Calculated properties

Formula, Symmetry, System, Theory, Remark, Result, experimental value
orthorhombic SnHf2GeO8, Immm, -, DFT (PBE), -, calculated band gap 1.9 eV, -
Pt4SeS3Te4, -, sheet, DFT (PBEsol), doubtful, hole mass (harmonic mean over directions) 1.029 m_e, -
cubic Ba6N2AsP, Fm-3m, -, r2SCAN meta-GGA, -, density 5.065 g/cm³; mean distance to the nearest neighbour 2.921 Å; lattice constant a 10.79 Å; mean distance from As to its 12 nearest neighbours 3.815 Å; mean distance from P to its 12 nearest neighbours 3.815 Å, -
monoclinic InNaSi2O6, C2/c, -, PBE0, -, calculated band gap 6.0 eV, -
Ni3S2, -, "(10-11) film, about 8 Å thick, with Cr for the outermost Ni", DFT (PBEsol), -, calculated band gap 0.0 eV, -
L12 Au3Ag, Pm-3m, -, DFT-LDA, -, density of states within about 0.4 eV of the Fermi level 0.285 states/eV per atom, -
theta-CuAl2(100) slab, I4/mcm, 6.1 Å thick film, PBEsol+D3(BJ), -, work function 4.5 eV, -
orthorhombic MoTi3Si4, Pmmm, "(010) biaxial strain ε∥ = -1.5%, ordered-cell indexing", DFT (PBE), -, density of states within about 0.4 eV of the Fermi level 0.601 states/eV per atom, -
tetragonal NaLuSSe, I41md, "neutral S-on-Se antisite defect, simulation box of 32 atoms", r2SCAN meta-GGA, -, mean outward shift of the defect site's first shell of neighbours -0.045 Å; largest shift of a host atom 0.052 Å, -
MgS, P63mc, "neutral Mg vacancy (site 3 of 4), 64-atom cell, S-rich", r2SCAN meta-GGA, -, defect formation energy 3.0 eV, -
trigonal ZnCdS2, P3m1, "Br at the S position (next to 1 Cd and 3 Zn), 1 of 18 replaced", PET-OMAD-S (machine-learned potential), -, substitution energy 0.5 eV, -
tetragonal NbLaO4(001) slab, I41/a, 11.7 Å thick film, DFT (PBEsol), -, surface energy 0.8 J/m2, -
Ga4SbP3, P-43m, -, revPBE+D3(BJ), -, calculated band gap 0.5 eV, -
trigonal In3P2Sb, P3m1, "neutral P-on-In antisite defect (next to 4 P), 24-atom host supercell, chemical potentials taken from the elemental phases", DFT (PBEsol), -, defect formation energy 2.0 eV, -
fcc Ni(110) slab, -, 11.2 Å thick film, DFT (PBEsol), doubtful: it includes the strain energy of another functional's geometry, surface energy 3.1 J/m2, Ni (Fm-3m): mean surface energy 2.3 J/m²
B1 SrTe(110) slab, -, 14.0 Å thick film, HSE06+D3(BJ), -, calculated smallest direct gap 2.324 eV, bulk SrTe (Fm-3m): smallest direct gap 3.6 eV (optical spectroscopy)
Mg3Zn4CdS8, Pm, -, r2SCAN meta-GGA, doubtful: it includes the strain energy of another functional's geometry, energy of formation -1.2 eV/atom, -
tetragonal GaIn3Tl4Se8, P-42m, -, DFT (PBEsol), -, energy of formation -0.5 eV/atom, -
tetragonal ZrHfO4(110) slab, I41/a, 3.6 Å thick film, PET-MAD-S 1.6 (machine-learned potential), -, surface energy 1.1 J/m2, -
trigonal PbSbAsO6(11-20) slab, P312, 10.4 Å thick film, HSE06@PBE, -, calculated smallest direct gap 3.879 eV, -
rhombohedral Al3GaMg2O8, R-3m, "neutral Ga-on-Mg antisite defect, 28-atom host supercell, chemical potentials taken from the elemental phases", r2SCAN+D3(BJ), doubtful: it includes the strain energy of another functional's geometry, defect formation energy 4.7 eV, -
β-TaNO, P21/c, "(001) surface, 7.7 Å film", PBE0@PBE, -, calculated band gap 3.9 eV, bulk TaNO (P21/c): band gap 2.5 eV
orthorhombic TiTa2C3(001) slab, Immm, 14.1 Å thick film, PET-MAD-S 1.6 (machine-learned potential), -, surface energy 3.9 J/m2, -
Ta3WN4, P-6m2, "neutral Ta vacancy (site 1 of 2), 32-atom cell, from the pure elements", PET-MAD-S 1.6 (machine-learned potential), -, defect formation energy 0.7 eV, -
SiGe, P-3m1, -, MACE-MPA-0 (machine-learned potential), -, volume 22 Å³/atom, -
NiH, Fm-3m, "(001) surface, 9.3 Å film", BLYP, -, surface energy 1.0 J/m2, -
orthorhombic GePb2SiC3Sn, Pmm2, -, r2SCAN meta-GGA, -, volume 18 Å³/atom, -
monoclinic GeSi9C4, Cm, "P at the Si position (site 4 of 9), 1 of 18 replaced", r2SCAN meta-GGA, -, substitution energy 0.0 eV, -
cubic BiSb3, Fm-3m, -, PET-OMat-S (machine-learned potential), -, shear modulus (Hill average) 9.34 GPa; Young's modulus (Hill average) 26.54 GPa; Poisson's ratio (Hill average) 0.421; longitudinal speed of sound in a polycrystal 2.862 km/s; transverse speed of sound in a polycrystal 1.057 km/s; elastic Debye temperature 116.9 K, -
Si2CGe, P3m1, "neutral Ge vacancy (site 3 of 3), 36-atom cell", DFT (PBE), -, mean outward shift of the defect site's first shell of neighbours -0.539 Å; largest shift of a host atom 0.605 Å, -
rhombohedral BiNaSSe, R3m, -, PET-OMat-S (machine-learned potential), -, energy of formation -0.7 eV/atom, -
B2 RuAl, -, "Ag at the Ru position, 1 of 16 replaced", r2SCAN+rVV10, doubtful, density of states within about 0.4 eV of the Fermi level 0.612 states/eV per atom, -